Compound & Space group & Case & Method & Remark & Result & experiment \\
\hline
Hf2Ti3N5 & R-3m & -1.5% uniaxial strain along [0001] & r²SCAN & - & D(E) averaged from about 0.2 eV below to about 0.2 eV above EF 0.387 states/eV per atom & - \\
Hg₂Zn₂S₃Se & No. 156 & +1.2% isotropic strain within the (112̄0) plane & PBE & - & out-of-plane strain normal to (112̄0) -1.208 % & - \\
Fe₆CoPd & No. 38 & - & PBEsol & - & unit-cell parameter a 4.017 Å; lattice parameter b 5.770 Å; cell length c 8.085 Å; ρ 8.868 g/cm3; mean distance to the closest neighbouring atom 2.445 Å; shortest bond length from Pd to its first coordination sphere 2.477 Å & - \\
Pb₂Ti₂P₃F₃ & No. 47 & - & PBEsol & - & formation enthalpy -1.36 eV/atom & - \\
GeSi₅C₅Sn & No. 156 & -1% isotropic strain within the (0001) plane & GFN1-xTB (tight binding) & - & D(E) averaged from about 0.4 eV below to about 0.4 eV above EF 0.085 states/eV per atom; strain energy Es 3.169 meV atom⁻¹; average in-plane stress (σxx + σyy)/2 (tensile > 0) -3.608 GPa & - \\
ordered Hf₀.₂₅Zr₀.₇₅O₂ & No. 1 & +3% strain applied along the [001] axis & PBEsol & - & calculated lowest direct band-gap energy E_dir 3.797 eV & - \\
Si₃GeSn₂ & No. 8 & -2.25% [001] uniaxial strain, lateral dimensions fixed & PBEsol & - & strain energy Es 5.287 meV atom⁻¹; σ (uniaxial, tension positive) -2.994 GPa & - \\
sinoite (disilicon dinitride oxide) & - & -1.6% isotropic strain within the (001) plane & PET-MAD-S 1.6 (machine-learned potential) & - & V/N 11.6 Å3/atom & unstrained Si2N2O (Cmc21): volume = 11.82 Å³/atom (diffraction) \\
K₂TeCl₆ (potassium hexachlorotellurate) & No. 225 & external pressure of 1 GPa & PBEsol & - & V/N 27.0 Å3/atom & K2TeCl6 (Fm-3m) at ambient pressure: volume = 28.96 Å³/atom (diffraction) \\
WC-type vanadium nitride & - & +3% strain applied along the [11̄00] axis & PBEsol & - & unit-cell parameter a 2.769 Å; cell length c 2.614 Å; ρ 6.333 g/cm3; mean distance to the closest neighbouring atom 2.045 Å; shortest bond length from V to its first coordination sphere 2.045 Å; longest V–X distance (X = first-shell neighbor) 2.071 Å & unstrained VN (Fm-3m): density = 6.13 g/cm³ (298 K) \\
In₂NSb & No. 115 & - & PET-MAD-S 1.6 (machine-learned potential) & - & formation enthalpy 0.14 eV/atom & - \\
Mo₄S₃Se₂Te₃ & No. 6 & +3% isotropic strain within the (001) plane & PET-OMAD-S+D3(BJ) (machine-learned potential) & - & V/N 20.2 Å3/atom & - \\
AgBaF₃ & No. 221 & - & PBE & - & calculated band gap 0.26 eV & - \\
La₂YTi₃O₉ & No. 123 & - & r2SCAN+rVV10 & - & D(E) averaged from about 0.4 eV below to about 0.4 eV above EF 0.395 states/eV per atom & - \\
BaTi2O5 & C2/m & +1.5% biaxial strain in the (001) plane & SevenNet-0 (machine-learned potential) & - & V/N 13.3 Å3/atom & unstrained BaTi2O5 (C2/m): volume = 12.68 Å³/atom (diffraction) \\
ZrTaNb₂N₄ & No. 166 & - & PBEsol & - & ρ 9.879 g/cm3; mean distance to the closest neighbouring atom 2.193 Å; unit-cell parameter a 3.127 Å; cell length c 30.61 Å; Zr-site bond length averaged over the 6 nearest neighbours 2.248 Å & - \\
ordered In₀.₇₅Ga₀.₂₅Se & - & ultrathin sheet, in-plane uniaxial ε = +4.8%, ⊥ shortest lattice translation, other dimensions kept constant & HSE06@PBE & - & calculated band gap 1.63 eV & - \\
Mg₃S₂Se & No. 164 & -1% isotropic strain within the (112̄0) plane & LDA & - & static k value 14.3 & - \\
BiFeO₃ (bismuth ferrite) & No. 161 & AFM, alternating (0001) planes & PBE & - & largest on-site spin moment 3.609 Bohr magnetons & BiFeO3 (R3c): ordered moment = 3.75 μB (for Fe) \\
Nb₃VSe₈ & No. 156 & - & r²SCAN & doubtful: it includes the strain energy of another functional's geometry & formation enthalpy -0.92 eV/atom & - \\
rock-salt scandium arsenide & - & -2% isotropic strain within the (001) plane & PBE & - & V/N 20.0 Å3/atom & unstrained ScAs (Fm-3m): volume = 20.39 Å³/atom (diffraction) \\
AgInNb₂O₇ & No. 119 & external pressure of 2.5 GPa & PET-MAD-S 1.6+D3(BJ) (machine-learned potential) & - & V/N 13.7 Å3/atom & - \\
Hf₃TaC₄ & No. 166 & - & PET-OMat-S (machine-learned potential) & - & K0 249 GPa & - \\
SrCaTi₂O₆ & No. 121 & -1.2% isotropic strain within the (001) plane & r2SCAN+D3(BJ)-ATM & doubtful & average electron effective mass 0.87 mₑ & - \\